{"compound": "Rh6B2Sn5", "space_group": "P-62m", "method": "GGA-PBEsol", "atomic volume [Å3/atom]": 16, "measured": "volume 15.92 Å³/atom (diffraction)"}